D0a NbNi3: theory against experiment

### Formation energy
| source | value | notes |
|---|---|---|
| experiment | -130 kJ/mol, or -0.33 eV per atom | formation enthalpy, give or take 0.049, by calorimetry |
| experiment | -127.2 kJ/mol, or -0.3296 eV/atom | formation enthalpy, powder, calorimetry |
| HSE06+D3 | -0.269 eV/atom | calculated |
| vdW-DF3-opt2 | -0.332 eV/atom | calculated |
| DFT (LDA) | -0.362 eV/atom | calculated |
| DFT (PBEsol) | -0.333 eV/atom | calculated |
| BEEF-vdW | -0.295 eV/atom | calculated |
| MS2 | -0.262 eV/atom | calculated |
| r2SCAN-L | -0.291 eV/atom | calculated |
| HSEsol | -0.27 eV/atom | calculated |
| RPBE | -0.299 eV/atom | calculated |
| hybrid DFT (HSE06) | -0.232 eV/atom | calculated |
| PBE0 | -0.233 eV/atom | calculated |
| AM05 | -0.331 eV/atom | calculated |
| DFT (PBE) | -0.315 eV/atom | calculated |
| DFT (r2SCAN) | -0.281 eV/atom | calculated |

### Volume
| source | value | notes |
|---|---|---|
| experiment | 12.44 Å³/atom | diffraction |
| experiment | 12.32 Å³/atom | diffraction |
| DFT (LDA) | 11.58 Å³/atom | calculated |
| AM05 | 11.86 Å³/atom | calculated |
| hybrid DFT (HSE06) | 11.94 Å³/atom | calculated |
| vdW-DF-cx | 11.98 Å³/atom | calculated |
| r2SCAN+D3 | 11.86 Å³/atom | calculated |
| DFT (PBE) | 12.4 Å³/atom | calculated |
| PW91 | 12.37 Å³/atom | calculated |
| DFT (r2SCAN) | 12.04 Å³/atom | calculated |
| PBE0 | 11.93 Å³/atom | calculated |
| rVV10 | 12.63 Å³/atom | calculated |
| DFT (PBEsol) | 11.89 Å³/atom | calculated |
| SG4 | 11.91 Å³/atom | calculated |
| revPBE | 12.6 Å³/atom | calculated |
| HSE06+D3 | 11.44 Å³/atom | calculated |